{"formula": "tetragonal Fe5Pt3Ni2", "sg": "P4/mmm", "case": "at 2.5 GPa", "xc": "DFT (PBE)", "mean density of states in a window of roughly ±0.2 eV centred on EF [states/eV per atom]": 0.670, "spin polarisation in the vicinity of the Fermi level [%]": -43.26, "largest atomic spin magnetic moment [Bohr magnetons]": 2.746}
{"formula": "rhombohedral In2O3", "sg": "R-3", "xc": "SevenNet-0 (machine-learned potential)", "cell volume per atom [Å3/atom]": 14, "experiment": "In2O3 (R-3c): volume = 12.61 Å³/atom (diffraction)"}
{"formula": "MoVTe4", "sg": "P-6m2", "xc": "rev-vdW-DF2", "cell volume per atom [Å3/atom]": 25}
{"formula": "trigonal CdMnSSe", "sg": "P3m1", "case": "spins alternating (0001) planes", "xc": "HSE06 hybrid DFT", "largest atomic spin magnetic moment [Bohr magnetons]": 4.325}